Calculated properties

Task: estimate the r²SCAN result for the La3Pb7 (100) surface (Cmmm, no. 65) (9.5 Å film).
Answer: calculated bandgap 0.00 eV

Task: estimate the GGA-PBEsol result for the Zn5S2Se2Te (11-20) surface (R3m, no. 160) (4.0 Å film).
Answer: average nearest-neighbor distance ⟨d_NN⟩ 2.324 angstrom, film thickness (nucleus to nucleus) 2.946 angstrom and minimum nearest-neighbour distance 2.238 angstrom

Q: What does r²SCAN give for the monoclinic sodium nickel oxide (100) surface (10.0 Å film)?
A: The γ_surf is 1.27 J/m2.

Task: estimate the GGA-PBEsol result for the (0001) surface of ilmenite-type LiNbO3 (R-3) (14.2 Å film).
Answer: E_vac − E_CBM 2.76 eV
Experimentally, LiNbO3 (R3c) has an electron affinity of 1.5 eV.

Task: estimate the GGA-PBE result for Pt5ZnP (P4/mmm, no. 123).
Answer: unit-cell parameter a 3.922 angstrom and unit-cell parameter c 6.979 angstrom

Task: estimate the r²SCAN result for Li4Cu3AgS4 (I-42m, no. 121).
Answer: CBM effective mass 0.13 mₑ

Task: estimate the GGA-PBEsol result for the ScGaAlN3 (010) surface (Imm2, no. 44) (8.7 Å film).
Answer: γ_surf 1.09 J/m2

Task: estimate the r²SCAN result for the (110) surface of SrCu2Sb2 (P4/nmm) (6.8 Å film).
Answer: calculated bandgap 0.00 eV
Measurements on bulk SrCu2Sb2 (P4/nmm) find a band gap of 0 eV (a metal, no gap).

Q: What does GGA-PBEsol give for ordered In0.75Ga0.25P (Pmm2, no. 25) (under +1.5% of biaxial strain in the (001) plane)?
A: The calculated largest E_g near the Fermi energy is 0.638 eV and the calculated energy separation between the highest filled and lowest empty states is 0.638 eV.
In experiments on In0.75Ga0.25P (P63mc), the band gap is 1.6 eV (nanostructure, 10 K, photoluminescence assigned to band-to-band emission).

Task: estimate the GGA-PBEsol result for the FePtGa2 (110) surface (P4/mmm, no. 123) (4.2 Å film) (remark: doubtful).
Answer: WF 4.74 eV

Q: What does GGA-PBEsol give for ordered In0.4Ga0.6As (C2, no. 5)?
A: The unit-cell parameter a is 13.00 angstrom, the b-axis length is 5.835 angstrom, the unit-cell parameter c is 9.195 angstrom, the mass density is 5.458 g/cm3, the average nearest-neighbor distance ⟨d_NN⟩ is 2.490 angstrom and the conventional-cell β is 134.8 °.

Task: estimate the GGA-PBEsol result for ScGa3O6 (R3, no. 146).
Answer: orientationally averaged electronic relative permittivity ε_r,∞ 4.534, directionally averaged long-wavelength refractive index 2.129 and refractive index difference n_e − n_o -0.049

Q: What does r²SCAN give for Y2ScAlO6 (R-3, no. 148)?
A: The unit-cell parameter a is 5.482 angstrom and the unit-cell parameter c is 13.08 angstrom.

Task: estimate the PBE+D3(BJ) result for ordered TaBr2.5Cl1.5 (Cm, no. 8).
Answer: E_form -1.22 eV per atom

Q: What does PET-OMat-S (machine-learned potential) give for PtNiZn2 (Pmmm, no. 47)?
A: The arithmetic mean of the Voigt and Reuss shear moduli is 62.18 GPa and the Young's modulus (Voigt–Reuss–Hill average) is 164.9 GPa.

Q: What does GGA-PBE give for a neutral Ge vacancy (site 6 of 7) in SiGe7 (Cm) (32-atom cell)?
A: The average outward displacement of the defect's nearest neighbors is -0.152 angstrom and the displacement d_max of the most displaced host atom is 0.353 angstrom.